Calculated properties

MACE-MPA-0 (machine-learned potential) run on UMn4P2 [P42/mnm, #136] finished: lowest optical phonon at the zone centre (negative if imaginary) = 65.19 cm⁻¹
HSEsol run on (1 1 0) LaNbO4 surface [Cmc21, #36], slab thickness = 7.6 Å finished: theoretical smallest direct gap = 4.958 eV; vs experimental value: bulk LaNbO4 (monoclinic fergusonite, C2/c): band gap = 4.35 eV (powder, UV-vis diffuse reflectance)
r2SCAN run on (0 0 1) Nb8Fe surface [Fmmm, #69], slab thickness = 13.6 Å (remark: doubtful: it includes the strain energy of another functional's geometry) finished: surface energy = 2.4 J/m2
LDA run on TiSn4S9Se [Cm, #8], free-standing 2D crystal, N = 2 layers finished: ionization energy = 6.2 eV
PBEsol run on Y4RuCu2Zn [R-3m], (11-20) surface, 12.2 Å film finished: surface energy = 1.2 J/m2
r2SCAN run on zinc-blende InSb [F-43m], Pd substituting for In, 1 in 16 finished: lattice constant a = 6.514 Å, mean distance from the doped site to its 4 nearest neighbours = 2.596 Å, change in volume per atom = -1.975 %
PBEsol run on (1 1 0) Zr4PdAu surface [P4/mmm, #123], slab thickness = 4.7 Å finished: density of states within about 0.2 eV of the Fermi level = 1.365 states/eV per atom
HSE06 run on Ti2PtNiSi2 [R3m, #160], neutral titanium vacancy (10-fold site), periodic cell with 24 atoms finished: theoretical widest gap near the Fermi level = 0.456 eV, theoretical gap between filled and empty levels = 0.456 eV